{"compound": "Ir4Hg3Si", "space_group": "I4/mmm", "method": "DFT-HSE06", "ΔHf [eV atom⁻¹]": 0.29}
{"compound": "IrRh₆In", "space_group": "P4/mmm", "method": "DFT-PBEsol", "ΔHf [eV atom⁻¹]": -0.10}
{"compound": "SrRh₂O₆", "space_group": "P-31m", "method": "DFT-HSE06", "remark": "doubtful", "lowest Γ-point phonon frequency excluding acoustic modes (imaginary reported as negative) [cm-1]": -2154}
{"compound": "La₂Fe₁₇", "space_group": "R-3m", "system": "biaxial ε∥ = +2%, (0001) plane", "method": "DFT-HSE06", "magnetic moment per atom [μ_B/atom]": 2.38}
{"compound": "Ba₂AgAu₄Sb₃", "space_group": "P-4m2", "method": "vdW-DF-cx", "remark": "doubtful: it includes the strain energy of another functional's geometry", "ΔHf [eV atom⁻¹]": -0.56}
{"compound": "TiRhAgSn", "space_group": "F-43m", "method": "DFT (LDA)", "volume [Å³ per atom]": 16.0}
{"compound": "NbMoRuCo3", "space_group": "R3m", "method": "PET-OMat-S (machine-learned potential)", "ΔHf [eV atom⁻¹]": -0.01}
{"compound": "Pd₂SnSb", "space_group": "Amm2", "method": "PET-OMat-S (machine-learned potential)", "ΔHf [eV atom⁻¹]": -0.41}
{"compound": "C6H8B2O4", "space_group": "P-1", "system": "-1.2% biaxial strain in the (010) plane", "method": "N12-SX", "remark": "doubtful", "orientationally averaged effective hole mass (harmonic average) [m_0]": 1.626}
{"compound": "L10 FeNi", "space_group": "P4/mmm", "method": "DFT-PBEsol", "electronic density of states near the Fermi level (within about 0.2 eV) [states/eV per atom]": 0.645, "mean Fermi velocity ⟨vF⟩ [10⁵ m/s]": 4.547, "spin polarization P close to the Fermi level [%]": -31.22, "largest local spin magnetic moment μ_spin [μB]": 2.535, "E_MAE (easy axis > 0) [meV per atom]": 0.043, "uniaxial magnetocrystalline anisotropy constant Ku (positive for easy axis) [MJ/m³]": 0.643, "expt.": "FeNi (L1_0, P4/mmm): magnetic anisotropy constant 1.3 MJ/m³ (uniaxial Ku, partially ordered, order parameter 0.4); FeNi (alloy, Fm-3m): ordered moment 2.6 μB (for Fe, neutron diffuse scattering)"}
{"compound": "TaWRhNi₅", "space_group": "Amm2", "method": "DFT-PBEsol", "electronic density of states near the Fermi level (within about 0.2 eV) [states/eV per atom]": 0.686}
{"compound": "SrCF", "space_group": "C2/m", "system": "biaxial ε∥ = -1.5%, (001) plane", "method": "DFT-PBEsol", "strain energy [meV per atom]": 2.775, "mean in-plane normal stress in the tension-positive convention [GPa]": -1.572}
{"compound": "Ca₅Ga₄Pb", "space_group": "P4/mmm", "method": "PET-OMat-S (machine-learned potential)", "remark": "doubtful: it relaxed to a cell whose proportions differ from the given one's by over 8%; without LO-TO splitting", "top zone-centre optical mode [cm-1]": 170}
{"compound": "RuRhCo₂Al₄", "space_group": "I4/mmm", "method": "DFT-PBEsol", "electronic density of states near the Fermi level (within about 0.2 eV) [states/eV per atom]": 0.282, "Hill shear modulus [GPa]": 127.3, "modulus of elasticity (Hill average) [GPa]": 316.1, "elastic stiffness c11 [GPa]": 376.4, "elastic stiffness c12 [GPa]": 105.1, "elastic stiffness c13 [GPa]": 126.9}
{"compound": "MnCrB₈", "space_group": "P2/m", "method": "SCAN", "magnetic moment per atom [μ_B/atom]": 0.08}
{"compound": "Li₁₀SiP₂Se₁₂", "space_group": "P4₂mc", "system": "ε_[100] = +0.5%, uniaxial", "method": "DFT-HSE06", "remark": "doubtful", "orientationally averaged effective hole mass (harmonic average) [m_0]": 2.685}
{"compound": "Nb₃Al (triniobium aluminide)", "space_group": "P4/mmm", "system": "applied [110]–[001] shear of +1.5%", "method": "DFT-PBEsol", "electronic density of states near the Fermi level (within about 0.2 eV) [states/eV per atom]": 0.673, "strain energy [meV per atom]": 0.667, "shearing stress (τ) [GPa]": 0.856}
{"compound": "Sr₃Fe₂O₄Cl₂", "space_group": "I4/mmm", "method": "PBEsol+SOC", "magnetic moment per atom [μ_B/atom]": 0.61}
{"compound": "TiMo₃", "space_group": "Fm-3m", "method": "PET-OMat-S (machine-learned potential)", "compression modulus [GPa]": 214}
{"compound": "Zr4NbN4", "space_group": "I4/m", "method": "DFT-r2SCAN", "volume [Å³ per atom]": 13.0}
{"compound": "Mg2CdZn2Se5", "space_group": "I-4m2", "method": "DFT-PBEsol", "electron effective mass m* [m_0]": 0.12}
{"compound": "Ba₂Cd₂AsSbF₂", "space_group": "P4mm", "method": "PET-MAD-S 1.6 (machine-learned potential)", "ΔHf [eV atom⁻¹]": -2.07}
{"compound": "C6H8N2O4S", "space_group": "P21/m", "method": "r2SCAN+D4", "volume [Å³ per atom]": 10.1}
{"compound": "ZrAgGe", "space_group": "I4/mmm", "method": "WC", "electronic density of states near the Fermi level (within about 0.2 eV) [states/eV per atom]": 0.285}